First-principles data

| Formula | Symmetry | Case | Method | Remark | Result | observed |
|---|---|---|---|---|---|---|
| tetragonal BaTiO3 | P4mm | - | WC | - | calculated widest gap in the density of states around EF 1.839 eV; calculated HOMO-LUMO energy gap ΔEHL 1.839 eV | band gap = 3.2 eV (tetragonal) |
| CdZn₃O₄ | Pmn2₁ | Ag dopant on a Cd site (Ag_{Cd}), 1 in 4 | LDA | - | calculated widest gap in the density of states around EF 0.296 eV; calculated HOMO-LUMO energy gap ΔEHL 0.000 eV | CdZn3O4 (alloy, P63mc): band gap = 2.46 eV (film, near-band-edge luminescence) |
| CdGa4O7 | C2/c | - | LDA | - | calculated widest gap in the density of states around EF 1.942 eV; calculated HOMO-LUMO energy gap ΔEHL 1.942 eV | - |
| Mg₃SeTe₂ | Cc | Ca dopant on a Mg site (Ca_{Mg}) (site 1 of 3), 1 in 18 | HSE06 | - | calculated widest gap in the density of states around EF 3.180 eV; calculated HOMO-LUMO energy gap ΔEHL 3.180 eV | - |
| ZrNbNO₃ | P2₁ | neutral N-site vacancy (V_{N}), 24-atom cell | HSE06 | - | calculated widest gap in the density of states around EF 1.628 eV; calculated HOMO-LUMO energy gap ΔEHL 0.969 eV; M_tot per cell 1 μB; maximum site-projected spin moment 0.479 μB | - |
| Ga₄AlAs₅ | I4̄m2 | Te dopant on an As site (Te_{As}) (site 1 of 3), 1 in 15 | r2SCAN | - | calculated widest gap in the density of states around EF 1.060 eV; calculated HOMO-LUMO energy gap ΔEHL 0.000 eV | Al0.2Ga0.8As (alloy, F-43m): band gap = 1.7 eV (film, host layers of quantum well solar cell) |
| LiInS2 | Pna21 | neutral Li-on-In antisite, 32-atom cell | PBEsol+D3(BJ) | doubtful: the moment doesn't fit the electron count, so bands are partly filled on this k-mesh | calculated widest gap in the density of states around EF 2.084 eV; calculated HOMO-LUMO energy gap ΔEHL 0.000 eV | undoped LiInS2 (Pna21): band gap = 3.54 eV (single crystal) |
| monoclinic InNbO₄ | - | Bi dopant on an In site (Bi_{In}), 1 in 4 | PBEsol | - | calculated widest gap in the density of states around EF 2.469 eV; calculated HOMO-LUMO energy gap ΔEHL 2.469 eV | - |
| Ba₂Ta₂O₇ | Cmcm | - | LDA | - | calculated widest gap in the density of states around EF 2.929 eV; calculated HOMO-LUMO energy gap ΔEHL 2.929 eV | - |
| Ca4NiO6 | R-3c | Co substituting for Ni, 1 in 4 | HSE06 | doubtful | calculated widest gap in the density of states around EF 2.722 eV | - |
| K₂PtTe₂ | C2/m | - | HSE06 | - | calculated widest gap in the density of states around EF 1.568 eV; calculated HOMO-LUMO energy gap ΔEHL 1.568 eV | - |
| Cd₅STe₄ | Cm | P dopant on a Te site (P_{Te}) (site 4 of 4), 1 in 12 | r2SCAN | - | calculated widest gap in the density of states around EF 1.033 eV; calculated HOMO-LUMO energy gap ΔEHL 0.000 eV | - |
| coesite (SiO₂) | - | - | PBEsol | - | calculated widest gap in the density of states around EF 5.563 eV; calculated HOMO-LUMO energy gap ΔEHL 5.563 eV | SiO2 (phase not stated): band gap = 9.0 eV (indirect) |
| Lu₂Si₂O₇ | C2/m | vanadium dopant on a Si site, 1 in 6 | HSE06 | - | calculated widest gap in the density of states around EF 3.062 eV; calculated HOMO-LUMO energy gap ΔEHL 3.062 eV; M_tot per cell 1 μB; maximum site-projected spin moment 0.783 μB | undoped Lu2Si2O7 (C2/m): optical gap = 7.15 eV (10 K, exciton peak in synchrotron VUV luminescence excitation) |
| GaAl₅P₃Sb₃ | Pmm2 | neutral Ga-on-P antisite (Ga_{P}) (site 2 of 2), 24-atom cell | r2SCAN | doubtful: the moment doesn't fit the electron count, so bands are partly filled on this k-mesh | calculated widest gap in the density of states around EF 0.399 eV; calculated HOMO-LUMO energy gap ΔEHL 0.000 eV | - |
| PdGeS3 | C2/m | Pt substituting for Pd, 16.7% Pt | HSE06 | - | calculated widest gap in the density of states around EF 2.238 eV; calculated HOMO-LUMO energy gap ΔEHL 2.238 eV | - |